We ran LDA on CsCl-type GaRh and found that its volume is 13.2 Å3/atom. Experiment gives GaRh (Pm-3m) a volume of 13.55 Å³/atom (diffraction).
When wurtzite BP in P63mc (+2% uniaxial strain along [0001]) is calculated with RPBE, the E_strained − E_unstrained is 6.091 meV atom⁻¹ and the uniaxial stress (+ tensile, − compressive) is 8.124 GPa.
When B1 BaS is calculated with GW (G₀W₀@PBE), the calculated direct gap E_g,dir is 3.707 eV. Measurements on it find a smallest direct gap of 3.94 eV (NaCl type, single crystal, 2 K, direct gap at X point).
We ran PET-OMAD-S (machine-learned potential) on AlGaIn2N4 in P-42m and found that its volume is 13.1 Å3/atom.
When B2GaN2P in P3m1 (on the lattice of AlB2N2P) is calculated with LAK, the directionally averaged hole effective mass (harmonic mean) is 0.359 m_0.
When rutile SnO2 in P42/mnm (+0.75% biaxial strain in the (001) plane) is calculated with PBEsol, the directionally averaged hole effective mass (harmonic mean) is 1.431 m_0, the E_strained − E_unstrained is 1.094 meV atom⁻¹ and the average in-plane stress (tensile positive) is 2.078 GPa.
When Mo3W5 in R32 is calculated with AM05, the density of states within about 0.2 eV of the Fermi energy is 0.467 states/eV per atom.
When Li2CN2 in I4/mmm (at 6 GPa) is calculated with PW91, the average electron effective mass is 0.70 m_0.
When WC-type NNb is calculated with AM05 (remark: doubtful), the c-axis Drude plasma frequency is 1.423 eV. When NNb (Fm-3m) is measured, the plasma energy is 9.15 eV (film, Drude-Lorentz fit to a published dielectric function).
When MoNTi in I4_1md is calculated with r2SCAN, the density of states within about 0.2 eV of the Fermi energy is 0.691 states/eV per atom, the shear modulus (VRH average) is 101.8 GPa, the Young's modulus E in the Hill approximation is 265.7 GPa, the C11 is 437.2 GPa, the C12 is 202.6 GPa and the C13 is 149.8 GPa.
When cubic F2Sr (-0.8% biaxial strain in the (001) plane) is calculated with PET-OMat-S (machine-learned potential) (remark: without LO-TO splitting), the ω_max(Γ) is 279 cm-1. In experiments on unstrained F2Sr (fluorite, Fm-3m), the highest zone-centre phonon is 383 cm⁻¹ (300 K).
When rutile GeO2 (at 1.5 GPa) is calculated with PBEsol, the directionally averaged hole effective mass (harmonic mean) is 1.266 m_0, the shear modulus (VRH average) is 132.2 GPa, the Young's modulus E in the Hill approximation is 334.5 GPa, the C11 is 297.5 GPa and the C12 is 183.7 GPa. Measurements on GeO2 (rutile structure, P42/mnm) at ambient pressure find a C11 of 337.2 GPa (298 K) and a C12 of 188.2 GPa (298 K). Measurements on GeO2 (tetragonal, P42/mnm) at ambient pressure find a shear modulus of 150 GPa and a Young's modulus of 378 GPa (isotropic average).
When CsCl-type RuSc (+1% biaxial strain in the (001) plane, other dimensions held) is calculated with PBEsol (remark: doubtful: the k-mesh, or the interpolation on it, may be too coarse), the resistivity ρ at 300 K is 8.6 uOhm cm.
When InScN2 in P3m1 (on the lattice of InAlN2) is calculated with MS2, the calculated energy gap is 1.83 eV.
When hexagonal close-packed Mg is calculated with PBEsol, the ρ_calc is 1.801 g/cm3, the average nearest-neighbor distance is 3.154 Å, the a-axis length is 3.176 Å, the c-axis lattice parameter is 5.131 Å and the mean bond length between the Mg site and its 12 nearest neighbours is 3.165 Å. As measured, Mg (P63/mmc) has a density of 1.74 g/cm³ (cast) and a = 3.209, c = 5.21 Å (298 K).
We ran PBE0 on Al2PSb in P-4m2 and found that its calculated direct gap E_g,dir is 1.897 eV.
When Mo3Al in Immm is calculated with PBEsol, the resistivity ρ at 300 K is 27.2 uOhm cm. In experiments on Mo3Al (Pm-3n), the resistivity is 45.9 μΩ cm (293 K).
When α-MgH2 in P42/mnm (+1% uniaxial strain along [110]) is calculated with PBEsol, the volume is 10.1 Å3/atom. In experiments on unstrained MgH2 (P42/mnm), the volume is 10.27 Å³/atom (diffraction).
We ran PBE on Ta2AsP in Pc and found that its volume is 16.8 Å3/atom.
When La2O2Te in I4/mmm (+4.5% biaxial strain in the (001) plane) is calculated with PBEsol, the out-of-plane strain ε_⊥ for the (001) orientation is -3.739 %.
When BCLi in P6_3/mmc (+0.5% uniaxial strain along [1-100]) is calculated with PBEsol, the a-axis length is 2.749 Å, the c-axis lattice parameter is 6.943 Å, the ρ_calc is 2.182 g/cm3, the average nearest-neighbor distance is 1.838 Å, the shortest B–X distance (X in the first shell) is 1.583 Å and the longest center-to-vertex distance in the B coordination polyhedron is 1.589 Å. Measurements on unstrained BCLi (hexagonal layered, P63/mmc) find a = 2.75, c = 7.05 Å (powder, laboratory X-ray diffraction).
When CaF2 in Fm-3m (+4.5% biaxial strain in the (001) plane) is calculated with PBEsol, the volume is 14.2 Å3/atom. Measurements on unstrained CaF2 (Fm-3m) find a volume of 13.50 Å³/atom (100 K, diffraction).
When 3C-SiC in F-43m (+4.5% uniaxial strain along [111]) is calculated with GFN1-xTB (tight binding), the E_strained − E_unstrained is 27.66 meV atom⁻¹ and the uniaxial stress (+ tensile, − compressive) is 17.16 GPa.
When B2 AlCo in Pm-3m (at 10 GPa) is calculated with r2SCAN, the volume is 10.7 Å3/atom.
We ran LDA on AlH3 in R-3c and found that its bulk modulus is 42 GPa. In experiments on it, the bulk modulus is 47.9 GPa (298 K, DAC XRD compression).
We ran PBEsol on ScCuS2 in P3m1 and found that its volume is 17.6 Å3/atom. In experiments on ScCuS2 (P3m1), the volume is 18.40 Å³/atom (diffraction).
We ran PET-OMat-S (machine-learned potential) on diamond (C) (-0.8% uniaxial strain along [001]) and found that its E_strained − E_unstrained is 1.043 meV atom⁻¹ and its uniaxial stress (+ tensile, − compressive) is -7.536 GPa.
When Cu2KSe2 in I4/mmm is calculated with PBEsol, the ρ_calc is 5.186 g/cm3, the average nearest-neighbor distance is 2.625 Å, the a-axis length is 3.878 Å, the c-axis lattice parameter is 13.80 Å and the mean bond length between the K site and its 8 nearest neighbours is 3.379 Å.
When rock-salt BaSe in Fm-3m (-1.5% uniaxial strain along [110]) is calculated with PBEsol, the volume is 35.0 Å3/atom. When unstrained BaSe (Fm-3m) is measured, the volume is 35.94 Å³/atom (diffraction).
When Ge4NbW in P4/mmm is calculated with LDA (VWN), the density of states within about 0.2 eV of the Fermi energy is 0.310 states/eV per atom.
When CsCl-type CsI is calculated with PET-OMAD-S (machine-learned potential), the polycrystalline P-wave velocity is 2.203 km s⁻¹, the transverse acoustic velocity v_T in polycrystalline form is 1.311 km s⁻¹ and the Debye temperature from elastic constants is 120.9 K. In experiments on it, the longitudinal speed of sound is 2.225 km/s (CsCl type, 286 K, Hill average from single-crystal constants, ultrasonic pulse), the transverse speed of sound is 1.267 km/s (CsCl structure, polycrystal, derived from elastic constants and density, VRH average) and the Debye temperature is 115 K (from elastic constants).
We ran PBEsol on NbTaW2 in P4/mmm and found that its density of states within about 0.2 eV of the Fermi energy is 0.644 states/eV per atom, its average v_F is 7.068 10⁵ m/s, its shear modulus (VRH average) is 83.98 GPa, its Young's modulus E in the Hill approximation is 227.2 GPa, its C11 is 365.7 GPa and its C12 is 219.2 GPa.